DFT results

* InGa5N6 [Cm]: r²SCAN hole effective mass (harmonic mean over directions) 0.471 m_e
* Hf2TiC2N [I4mm, #107]: PBE electronic density of states near the Fermi level (within about 0.2 eV) 0.233 states/eV per atom, Drude ħω_p (rms average over x, y and z) 5.205 eV, in-plane Drude plasma frequency 5.321 eV, intraband plasma frequency ωp (E ∥ c) 4.965 eV, direction-averaged ρλ 13.45 10⁻¹⁶ Ω m², bulk resistivity × MFP, basal plane 13.17 10⁻¹⁶ Ω m²
* Sc2InN3 [Immm, #71]: RPBE (remark: doubtful) hole effective mass (harmonic mean over directions) 0.598 m_e
* Pd2Ni2GeSi3 [Pm, #6]: MACE-MPA-0 (machine-learned potential) Hill-averaged shear modulus GH 63.83 GPa, modulus of elasticity (Hill average) 167.6 GPa, Hill-averaged Poisson ratio 0.312, polycrystalline longitudinal sound velocity 5.640 km s⁻¹, transverse sound velocity vt of the polycrystalline aggregate 2.946 km s⁻¹, elastic Debye temperature θD 409.6 K
* w-BN [P63mc], -3% biaxial strain in the (0001) plane: non-SCC DFTB (tight binding) computed energy band gap 8.20 eV; vs expt.: unstrained BN (hexagonal, P63/mmc): band gap = 6.5 eV (approximate value)
* Zn2SO4 [P2/c, #13], ε_biax = +0.75% in the (001) plane: LDA computed minimum direct band gap 3.144 eV
* Ag2InAlO4 [P-1], P-1 order: PBE ΔHf -1.48 eV/atom
* LiTi3S6 [P-3m1, #164], ε_biax = +2% in the (0001) plane: PBE+D3(BJ) atomic volume 17.4 Å³/atom
* SrZnF4 [Cmc21, #36]: PBEsol Hill-averaged shear modulus GH 26.66 GPa, modulus of elasticity (Hill average) 71.02 GPa, Hill-averaged Poisson ratio 0.332, polycrystalline longitudinal sound velocity 4.778 km s⁻¹, transverse sound velocity vt of the polycrystalline aggregate 2.396 km s⁻¹
* GeSi2O6 [C222, #21], uniaxial strain ε = +1.6% along [001]: rigid-ion Morse (force field) strain-induced change in total energy 1.054 meV/atom, longitudinal stress in uniaxial tension (+) or compression (−) 1.456 GPa
* Li4MnB2O6 [Pnnm]: r²SCAN net spin moment 0.38 Bohr magnetons per atom
* rutile-type SiO2, shear strain of +2.25% between the [001] and [110] directions: GW (G0W0@LDA) computed minimum direct band gap 8.254 eV; vs expt.: unstrained SiO2 (P42/mnm): optical gap = 8.75 eV (single crystal, 290 K, optical absorption threshold)
* InGaO3 [R-3, #148], ε_biax = +2% in the (0001) plane: r²SCAN+rVV10 strain-induced change in total energy 10.94 meV/atom, average in-plane stress (tensile positive) 7.788 GPa
* Ba2ZrTiO6 [Amm2, #38]: PBEsol distance from oxygen to the furthest atom in its first coordination sphere 2.114 Å
* Cd3Zn3S5Te [P3m1, #156]: HSE06@PBE computed energy band gap 1.01 eV
* HfOs [Pm-3m], -1% biaxial strain in the (111) plane: rev-vdW-DF2 (remark: without LO-TO splitting) highest phonon wavenumber at q = 0 (without LO–TO splitting) 161 cm^-1